According to DFT (LDA), SSe₃Sn₂ (space group P-3m1) (lattice parameters set to W₂SSe₃ values) (remark: doubtful) has an average DOS within approximately ±0.4 eV of the Fermi level of 0.616 states/eV per atom.

At the DFT (PBE) level, C₂SiSn (space group P6₃mc) shows an electron effective mass of 0.35 m0.

At the PET-OMAD-S (machine-learned potential) level, AgCu2Sn (space group Pmn21) (+0.5% biaxial strain in the (001) plane) shows a cell volume per atom of 15.4 A^3/atom.

At the DFT (PBE) level, ZB AsGa (-3% strain along [001], no Poisson relaxation) shows a ⟨dNN⟩ of 2.473 angstrom, a minimum distance from Ga to its nearest neighbors of 2.473 angstrom and a longest Ga bond length in the first coordination shell of 2.473 angstrom.

According to optB88-vdW, AgGaSeTe (space group R3m) has an average DOS within approximately ±0.2 eV of the Fermi level of 0.727 states/eV per atom and a mean magnitude of the group velocity on the Fermi surface of 4.337 10⁵ m/s.

At the DFT (PBEsol) level, GeSi3O8 (space group C2/m) shows a hole effective mass (harmonic mean over directions) of 1.250 m0.

According to r²SCAN+D3(BJ), Mo₃ReS₈ (space group P-6m2) (biaxially strained by -3.6% in the (0001) plane) has an average DOS within approximately ±0.4 eV of the Fermi level of 0.208 states/eV per atom, a strain energy of 31.74 meV/atom and a direction-averaged in-plane stress σip (positive for tension) of -8.670 GPa.

At the DFT (PBEsol) level, Hf₂N₅V₃ (space group R-3m) (biaxially strained by -0.8% in the (0001) plane) shows a unit cell dimension a of 3.001 angstrom, a unit-cell edge length c of 36.66 angstrom, a ρ of 10.10 g/cm³, a ⟨dNN⟩ of 2.108 angstrom, a minimum distance from N to its nearest neighbors of 2.064 angstrom and a longest N bond length in the first coordination shell of 2.203 angstrom.

According to PBE+rVV10L, CdTe₂Zn (space group R3m) has a hole effective mass (harmonic mean over directions) of 0.145 m0.

According to DFT (PBE), N₂NbTa (space group Pmm2) (+2% biaxial strain in (010), no Poisson relaxation) has a direction-averaged in-plane stress σip (positive for tension) of 15.01 GPa.

At the DFT (PBE) level, Pd₂Si (space group P6₃/mmc) shows a cell volume per atom of 14.4 A^3/atom. As measured, Pd2Si (P-62m) has a volume of 13.94 Å³/atom (diffraction).

According to DFT (r2SCAN), B2 RhY (under an applied pressure of 8 GPa) has a calculated VBM–CBM gap of 0.00 eV.

At the PBE+U level, LuMn₃O₇Sr₂ (space group Pmmm) shows a cell volume per atom of 13.6 A^3/atom.

At the DFT (PBE) level, In2AgSn (space group P-3m1) (on the lattice of In2CuSn) shows a ⟨dNN⟩ of 2.952 angstrom and a mean bond length between the Ag site and its 6 nearest neighbours of 2.884 angstrom.

At the PBE+D3(BJ) level, γ-N₅P₃ (remark: doubtful) shows a hole effective mass (harmonic mean over directions) of 0.994 m0.

According to PBE+D3(BJ), InTe (space group R3m) has a single-crystal elastic constant C33 of 32.80 GPa, a single-crystal elastic constant C44 of 11.11 GPa and a νH of 0.260.